Simulation summary

| crystal | symmetry | case | functional | result | observed |
|---|---|---|---|---|---|
| ScCu5Sn2 | P4/mmm | - | DFT (PBEsol) | cell length a 4.243 Å; c 6.677 Å | - |
| HfNb2C2 | C2/m | Mo(Nb), 1-in-14 replacement | DFT (r2SCAN) | cell length a 5.413 Å; b-axis lattice constant 9.867 Å; c 3.218 Å; ⟨dNN⟩ (dopant site, 4-fold coordination) 2.151 Å; relative change in volume per atom -0.538 % | - |
| Ca3Ir2Ga | R-3c | Li(Ga), 1-in-4 replacement | DFT (r2SCAN) | cell length a 8.350 Å; c 14.61 Å; ⟨dNN⟩ (dopant site, 2-fold coordination) 2.441 Å; relative change in volume per atom -0.431 % | - |
| La5Pd2Al | Fmmm | In substituting for Al, 1 in 4 | DFT (r2SCAN) | cell length a 11.63 Å; b-axis lattice constant 11.63 Å; c 13.84 Å; ⟨dNN⟩ (dopant site, 10-fold coordination) 3.462 Å; relative change in volume per atom 0.810 % | - |
| MgYCu | P-62m | - | DFT (r2SCAN) | cell length a 7.469 Å; c 3.968 Å | a = 7.445, c = 3.995 Å |
| Zr3Pd5 | P4/mmm | - | DFT (r2SCAN) | cell length a 3.463 Å; c 11.72 Å | - |
| V2Fe | P-3m1 | - | DFT (r2SCAN) | cell length a 4.072 Å; c 4.977 Å; D_calc 7.329 g cm⁻³; average nearest-neighbor distance ⟨dNN⟩ 2.468 Å; shortest interatomic distance 2.459 Å | - |
| KIBr6 | P-1 | - | DFT (r2SCAN) | cell length a 5.435 Å; b-axis lattice constant 7.384 Å; c 8.232 Å | - |
| ScCoAl5 | P4/mmm | Fe(Co), 1-in-4 replacement | DFT (r2SCAN) | cell length a 4.105 Å; c 6.639 Å; ⟨dNN⟩ (dopant site, 8-fold coordination) 2.414 Å; relative change in volume per atom 0.227 % | - |
| YPdAuAg | I-4m2 | - | DFT (r2SCAN) | cell length a 4.234 Å; c 8.397 Å; D_calc 11.03 g cm⁻³; average nearest-neighbor distance ⟨dNN⟩ 2.981 Å; shortest interatomic distance 2.981 Å | - |
| In3Al4As4Sb3 | Cm | - | DFT (r2SCAN) | cell length a 7.429 Å; b-axis lattice constant 4.289 Å; c 24.70 Å | - |
| W3Se2Te4 | P3m1 | Ta substituting for W (site 2 of 3), 1 in 12 | r2SCAN+rVV10 | cell length a 3.465 Å; c 21.38 Å; ⟨dNN⟩ (dopant site, 6-fold coordination) 2.597 Å; relative change in volume per atom 0.301 % | - |
| BaAg3Te3 | R-3 | - | DFT (r2SCAN) | cell length a 7.999 Å; c 24.24 Å | - |
| Ti2PtPd | Cmmm | Cd substituting for Pd, 1 in 8 | DFT (r2SCAN) | cell length a 5.651 Å; b-axis lattice constant 7.743 Å; c 2.821 Å; ⟨dNN⟩ (dopant site, 12-fold coordination) 2.842 Å; relative change in volume per atom 1.011 % | - |
| InAl5P4Sb2 | P3m1 | Ga substituting for Al (site 1 of 5), 1 in 15 | DFT (r2SCAN) | cell length a 4.060 Å; c 20.19 Å; ⟨dNN⟩ (dopant site, 4-fold coordination) 2.435 Å; relative change in volume per atom -0.014 % | - |
| Ru2RhCo3Al6 | P1 | - | DFT (r2SCAN) | cell length a 2.936 Å; b-axis lattice constant 6.479 Å; c 8.196 Å | - |